DFT results

Within DFT-r2SCAN, K2CrS2 in Immm is found to have a computed bandgap energy of 1.72 eV.
CsCuP2S6 in C2 was studied in DFT-HSE06, where its computed bandgap energy equals 2.52 eV.
inverse spinel dimagnesium titanate in #74 was studied in DFT-HSE06, where its computed bandgap energy equals 4.36 eV.
Within DFT-HSE06, Ba2TcO4 in I4/mmm is found to have a computed bandgap energy of 2.91 eV.
Within DFT-r2SCAN, cubic ordered SrHf0.5Zr0.5O3 in #225 is found to have a computed bandgap energy of 4.11 eV.
corundum-type rhodium sesquioxide was studied in DFT-r2SCAN, where its computed bandgap energy equals 0.98 eV. In experiments on it, the optical gap is 1.22 eV (Rh2O3-I, corundum, indirect, weak transition near 830 nm, reflectance).
Within r2SCAN+rVV10, tetragonal TlAgF4 in #119 is found to have a computed bandgap energy of 0.32 eV.
Within DD-r2SCANH with spin-orbit coupling, orthorhombic Zn2VN3 in #36 is found to have a computed bandgap energy of 2.31 eV. Experimentally, Zn2VN3 (alloy, P63mc) has a band gap of 2.15 eV (film, optical transmittance edge).
Within DFT-HSE06, tetragonal Ca2AlSbN4 in #82 is found to have a computed bandgap energy of 3.40 eV.
monoclinic SbO2F in #14 was studied in r2SCAN+rVV10, where its computed bandgap energy equals 2.20 eV.
Within r2SCAN+rVV10, LuAlCl6 in Pnn2 is found to have a computed bandgap energy of 4.76 eV.
Within DFT-HSE06, half-Heusler LiInSn in #216 is found to have a computed bandgap energy of 0.12 eV.
Within DFT-r2SCAN, hexagonal Mg2Ni3Bi in #194 is found to have a computed bandgap energy of 0.00 eV.
Within DFT-PBE, double perovskite Ba2MgMoO6 is found to have a computed bandgap energy of 2.14 eV. Experiment gives it a band gap of 2.7 eV (powder, diffuse reflectance).
Within DFT-r2SCAN, hexagonal CaCeRhAs2 in #186 is found to have a computed bandgap energy of 0.00 eV.
Within r2SCAN+rVV10, FeSn3O3N in Imm2 is found to have a computed bandgap energy of 0.99 eV.
CsCl-type YSb in Pm-3m was studied in r2SCAN+rVV10, where its computed bandgap energy equals 0.00 eV.
Within DFT-PBE, V3Ga2B4 in P-3m1 is found to have a computed bandgap energy of 0.00 eV.
Within DFT-HSE06, triclinic Rb2Li2SnO4 in #2 is found to have a computed bandgap energy of 4.23 eV.
Within DFT-HSE06, rhombohedral lanthanum yttriate (LaYO3) in #148 is found to have a computed bandgap energy of 5.46 eV.
tetragonal SrSnN2 in #122 was studied in DFT-HSE06, where its computed bandgap energy equals 2.26 eV.
Within DFT-HSE06, tetragonal YbBeO2 in #122 is found to have a computed bandgap energy of 3.06 eV.
Within DFT-r2SCAN, NdZn3 in Pnma (remark: 4f levels left out) is found to have a computed bandgap energy of 0.00 eV.
Within DFT-PBE, Cs6Na2Te in Fm-3m is found to have a computed bandgap energy of 0.00 eV.
Within DD-r2SCANH with spin-orbit coupling, trigonal magnesium gallium sulfide (MgGa2S4) in #164 is found to have a computed bandgap energy of 2.91 eV.
hexagonal RbBiHgF6 in #174 was studied in DFT-HSE06, where its computed bandgap energy equals 4.52 eV.
PbN2S2 in P212121 was studied in DFT-HSE06, where its computed bandgap energy equals 1.73 eV.
orthorhombic Cs4AgCl5 in #38 was studied in r2SCAN+rVV10, where its computed bandgap energy equals 3.23 eV.
tetragonal silicon(IV) sulfide (SiS2) in #140 was studied in r2SCAN0, where its computed bandgap energy equals 5.11 eV.
Within DFT-PBE, orthorhombic NpRhGe in #62 is found to have a computed bandgap energy of 0.00 eV.
Within DFT-r2SCAN, cubic TlMnCrCl6 in #216 is found to have a computed bandgap energy of 1.30 eV.
Within DFT-HSE06, Rb2ZrF6 in P-3m1 is found to have a computed bandgap energy of 9.13 eV.